Calculated properties

We ran PBE on Mg2AsCl [P3m1] (-1.2% biaxial strain in the (0001) plane) and found that its volume is 23 Å³/atom.
We ran PBEsol on Sn$_{3}$Cu$_{5}$ [P$\bar{6}$m2, #187] (on the lattice of Cu5Co3) and found that its calculated band gap is 0.0 eV.
When titanium(IV) oxide (TiO$_{2}$) [P4$_{2}$/nmc, #137] (on the lattice of HfO2) is calculated with BLYP, the calculated band gap is 1.7 eV. In the lab, unstrained TiO2 (phase not stated) shows a band gap of 3.2 eV (pure).
When alpha-cristobalite SiO2 [P41212] (-2% uniaxial strain along [001]) is calculated with LDA, the calculated smallest direct gap is 5.425 eV. Measurements on unstrained SiO2 (P42/mnm) find an optical gap of 8.75 eV (single crystal, 290 K, optical absorption threshold).
When barium metatitanate (BaTiO$_{3}$) [Amm2, #38] is calculated with PBEsol, the energy relative to the P4mm structure is -0.99 meV/atom.
When 1T-iron dichloride [P$\bar{3}$m1, #164] (started as C2/m) is calculated with rev-vdW-DF2, the formation energy is -0.8 eV/atom. When FeCl2 (R-3m) is measured, the formation enthalpy is -342.3 kJ/mol (298 K).
We ran PET-MAD-S 1.6 (machine-learned potential) on ZnCd5Te6 [P31m] (-1% biaxial strain in the (0001) plane) and found that its volume is 34 Å³/atom.
We ran PET-OMat-S (machine-learned potential) on In$_{4}$BP$_{3}$As$_{2}$ [R3m, #160] (remark: without LO-TO splitting) and found that its highest zone-center phonon frequency is 597 cm-1.
When Cu$_{19}$Ni$_{7}$Rh$_{2}$ [P4mm, #99] is calculated with PBE, the largest spin moment on one atom is 0.660 μB.
We ran CHGNet 0.3.0+D3(BJ) (machine-learned potential) on a 2D form of molybdenum(IV) telluride (MoTe$_{2}$) (+1.6% uniaxial strain in its plane, at right angles to a shortest lattice vector, other dimensions held) and found that its lowest optical phonon at the zone centre (negative if imaginary) is 92.86 cm⁻¹.
We ran PET-MAD-S 1.6+D3(BJ) (machine-learned potential) on CdI2-type hafnium(IV) sulfide (-3% biaxial strain in the (0001) plane) and found that its volume is 21 Å³/atom.
We ran r²SCAN on ZnFe$_{3}$N [Pm$\bar{3}$m, #221] (remark: doubtful: it includes the strain energy of another functional's geometry) and found that its formation energy is -0.1 eV/atom.
We ran PBE on GeC2O6 [C2] and found that its lowest optical phonon at the zone centre (negative if imaginary) is 149.1 cm⁻¹.
We ran PBE on ordered Cd$_{0.5}$Zn$_{0.5}$Te [P3m1, #156] (-0.75% uniaxial strain along [11-20]) and found that its calculated smallest direct gap is 0.598 eV.
When Al$_{2}$GaBN$_{4}$ [P3m1, #156] is calculated with PBEsol, the mean electron effective mass is 0.32 m_e.
When Cu2AsBr [P3m1] (+1.5% strain applied along the [11-20] axis) is calculated with PBE+D3(BJ), the density of states within about 0.2 eV of the Fermi level is 0.344 states/eV per atom, the mean Fermi velocity is 5.118 10⁵ m/s, the energy relative to the unstrained cell is 0.399 meV/atom and the uniaxial stress, positive in tension is 0.325 GPa.
We ran PBE on OsIrTe4 [P2/m] and found that its density of states within about 0.2 eV of the Fermi level is 0.913 states/eV per atom.
We ran LDA on Ca3P2 [P-3m1] and found that its calculated band gap is 0.8 eV.
When wurtzite gallium mononitride [P6$_{3}$mc, #186] is calculated with PBEsol, the mean electron effective mass is 0.17 m_e. Measurements on GaN (P63mc) find an electron mass of 0.2 m_e (wurtzite, at band edge).
We ran MACE-MPA-0 (machine-learned potential) on VNb$_{2}$TaO$_{10}$ [P$\bar{4}$, #81] (-3.6% biaxial strain in the (001) plane) (remark: doubtful) and found that its energy relative to the unstrained cell is 12.09 meV/atom and its mean in-plane stress, positive in tension is -3.288 GPa.
When ditantalum pentoxide (Ta$_{2}$O$_{5}$) [Pmm2, #25] (-3% biaxial strain in the (001) plane, other dimensions held) is calculated with r²SCAN, the mean electron effective mass is 0.59 m_e.
When WSTe [P-3m1] (P-3m1 order with 15% unlike pairs) is calculated with PBE+D3(BJ), the volume is 21 Å³/atom.
When ZnCd$_{3}$SSe$_{3}$ [Pm, #6] is calculated with PBE, the lattice constant a is 6.970 Å, the lattice constant b is 4.250 Å, the lattice constant c is 7.357 Å, the density is 5.118 g/cm³, the mean distance to the nearest neighbour is 2.534 Å and the β of the conventional cell is 90.16 °.
When Fe2Co4PbSi [R-3m] is calculated with PBE, the volume is 13 Å³/atom.